DFT results

| crystal | symmetry | case | functional | remark | result | expt. |
|---|---|---|---|---|---|---|
| manganese | Im-3m, No. 229 | - | LDA | - | V/N 10.1 Å^3/atom | Mn (I-43m): volume = 12.21 Å³/atom (298 K, diffraction) |
| hexagonal lanthanum oxide | P-3m1, No. 164 | +2% uniaxial strain along [11-20] | PBEsol | - | lattice parameter along the a axis 3.892 Å; unit-cell parameter c 6.008 Å; crystallographic density D_x 6.762 g/cm³; mean nearest-neighbour distance 2.409 Å; minimum first-shell coordination distance d_min of La 2.354 Å; first-shell La bond distance (max.) 2.739 Å | unstrained La2O3 (La2O3 type (D5_2), P-3m1): a = 3.93, c = 6.11 Å; unstrained La2O3 (hexagonal, P-3m1): density = 6.48 g/cm³ (X-ray cell dimensions) |
| Hf3N8Si3 | Pm, No. 6 | - | PBEsol | doubtful | conduction-band effective mass 0.54 mₑ | - |
| C2PtRb2 | P-3m1, No. 164 | on the lattice of K2PtC2 | PW91 | - | calculated E_g (direct) 1.248 eV | - |
| Al2BrP | R-3m, No. 166 | at 2 GPa | PBE | - | V/N 20.0 Å^3/atom | - |
| costibite cobalt antimony sulfide | Pmn21, No. 31 | -3% biaxial strain in the (100) plane | optB88-vdW | doubtful | D(E) averaged from about 0.2 eV below to about 0.2 eV above E_F 0.101 states/eV per atom | - |
| AlBN2 | R3 | - | PBE+D3(BJ) | - | hole effective mass (harmonic mean over directions) 1.439 mₑ | - |
| AuIn2 | Fm-3m, No. 225 | - | LDA (VWN)+SOC | - | D(E) averaged from about 0.2 eV below to about 0.2 eV above E_F 0.350 states/eV per atom; mean carrier speed at the Fermi energy 10.90 10⁵ m/s | - |